Calculated properties

Crystal; Space group; System; Functional; Remark; Result; expt.
(010)-oriented UCoGe surface; Pnma; 8.7 Å thin film; DFT-r2SCAN; doubtful: it includes the strain energy of another functional's geometry; surface energy per unit area 1.49 J/m^2; -
wolframite-type nickel(II) molybdate; -; Si-on-O substitution (next to 2 Mo and 1 Ni), 1 of 32 replaced; DFT-HSE06; "not the ground state; doubtful: the cell isn't fully relaxed"; "calculated maximum bandgap in the neighbourhood of the Fermi energy 1.531 eV; calculated gap between the highest occupied and lowest unoccupied levels 1.095 eV; net spin magnetic moment per cell 12 Bohr magnetons; maximum spin magnetic moment on a single atom 1.724 Bohr magnetons"; undoped NiMoO4 (P2/c): band gap 1.7 eV (polycrystal, 295 K, optical reflectance edge)
SnGe2STe2; P3m1; Al-on-Ge substitution (next to 3 S and 3 Te), 1 of 8 replaced; N12; -; substitution energy -0.02 eV; -
TaNb2SiC4; P3m1; neutral C interstitial, 32-atom cell, from the pure elements; DFT-HSE06; doubtful: it includes the strain energy of another functional's geometry; ΔEf 1.83 eV; -
Bi2WO6; P42/mnm; F substituting for O (2-fold site), 1 in 24; DFT-r2SCAN; doubtful; substitution energy -0.48 eV; -
pentamagnesium digallide (Mg5Ga2); C2/c; Cd-on-Ga substitution, 1 of 8 replaced; DFT-PBEsol; -; "lattice parameter along the a axis 9.192 Å; cell length b 13.61 Å; lattice parameter c 5.991 Å; average distance from the impurity site to the 10 nearest atoms 2.962 Å; per-atom volume change ΔV/V0 1.097 %"; -
CaMg2Cu4; I4/mmm; -; r²SCAN+D3(BJ)-ATM; -; density of states N(E) averaged over approximately EF ± 0.4 eV 0.364 states/eV per atom; -
(010)-oriented Cu2GeO3 surface; Cc; 5.3 Å thin film; r²SCAN+D3(BJ); -; electron affinity χ 4.83 eV; -
Ni5Al3; Cmmm; Au-on-Ni substitution (next to 6 Al and 6 Ni), 1 of 20 replaced; DFT-r2SCAN; -; density of states N(E) averaged over approximately EF ± 0.4 eV 0.454 states/eV per atom; -
PdIn; -; slab cut parallel to the (001) plane, thickness ≈ 10 Å, Sn substituted for the outermost In; DFT-HSE06; doubtful; density of states N(E) averaged over approximately EF ± 0.2 eV 0.293 states/eV per atom; -
Ca2RuH6; Fm-3m; -; evGW0@r²SCAN; -; calculated direct gap Eg,dir 4.277 eV; -
potassium calcium trichloride (KCaCl3); Cmcm; Bi-on-Ca substitution, 1 of 6 replaced; DFT-r2SCAN; -; "lattice parameter along the a axis 4.152 Å; cell length b 13.55 Å; lattice parameter c 10.10 Å; average distance from the impurity site to the 6 nearest atoms 2.920 Å; per-atom volume change ΔV/V0 2.830 %"; -
(100)-oriented Ag4Cu3 surface; C2/m; 9.4 Å thin film; TM; -; density of states N(E) averaged over approximately EF ± 0.2 eV 0.316 states/eV per atom; -
AgCuAl2Te4; I-4; Bi-on-Te substitution, 1 of 16 replaced; SOGGA; doubtful: it includes the strain energy of another functional's geometry; substitution energy 1.55 eV; -
Cd4HgS4Te; Imm2; -; PET-OMat-S (machine-learned potential); -; volume 28.2 A^3/atom; -
LaCoBC; P4/nmm; neutral B on the C site, 32-atom cell, μi = μi(pure element); DFT-r2SCAN; -; ΔEf -0.13 eV; -